Computed values

According to r2SCAN, CuSc₃P₂Te₂ [No. 115] (remark: without LO-TO splitting) has an ω_max(Γ) of 377 1/cm. According to PBEsol, BaMg₂As₂O₈ [No. 148] (under 6 GPa pressure) (remark: without LO-TO splitting) has an ω_max(Γ) of 899 1/cm. According to HSE06, Ti2VSi3 [Amm2] (remark: without LO-TO splitting) has an ω_max(Γ) of 423 1/cm. At the PBEsol level, Fr₂RbH₃ [No. 139] (remark: without LO-TO splitting) shows an ω_max(Γ) of 629 1/cm. At the PBEsol level, Li₂CsI₃ [No. 115] (under 4 GPa pressure) (remark: without LO-TO splitting) shows an ω_max(Γ) of 402 1/cm. According to PBEsol, TaCuSn [P63/mmc] (remark: without LO-TO splitting) has an ω_max(Γ) of 207 1/cm. At the PBEsol level, Zn₅MgS₆ [No. 12] (remark: without LO-TO splitting) shows an ω_max(Γ) of 300 1/cm. At the PBEsol level, HfRuTi₂N₂ [No. 6] (remark: without LO-TO splitting) shows an ω_max(Γ) of 594 1/cm. According to PET-MAD-S 1.6+D3(BJ) (machine-learned potential), double perovskite Cs₂NaLuBr₆ (remark: without LO-TO splitting) has an ω_max(Γ) of 190 1/cm. At the PET-OMat-S (machine-learned potential) level, L12 Fe₃Ga (under biaxial strain of +2% in the (001) plane) (remark: without LO-TO splitting) shows an ω_max(Γ) of 276 1/cm. At the PET-OMAD-S (machine-learned potential) level, TaCo₂Al [No. 123] (remark: without LO-TO splitting) shows an ω_max(Γ) of 345 1/cm. At the r2SCAN level, CdMg₄S₄Se [No. 119] ((110)-plane biaxial strain: -4.5%, cell clamped out of plane) (remark: without LO-TO splitting) shows an ω_max(Γ) of 433 1/cm. According to PBEsol, PdCu4As [F-43m] (remark: without LO-TO splitting) has an ω_max(Γ) of 364 1/cm. At the HSE06 level, Mo2GaC [R-3m] (on the lattice of Cr2GaC) (remark: without LO-TO splitting) shows an ω_max(Γ) of 676 1/cm. According to rVV10, carbonyl sulphide [No. 160] (under 1.5 GPa pressure) (remark: without LO-TO splitting) has an ω_max(Γ) of 1959 1/cm. In the lab, COS (R3m) shows a highest zone-centre phonon of 2004 cm⁻¹ (film, 65 K, infrared transmission at normal incidence). At the r2SCAN level, Cs₂MoOF₅ [No. 107] (under biaxial strain of -2.4% in the (001) plane) (remark: without LO-TO splitting) shows an ω_max(Γ) of 951 1/cm.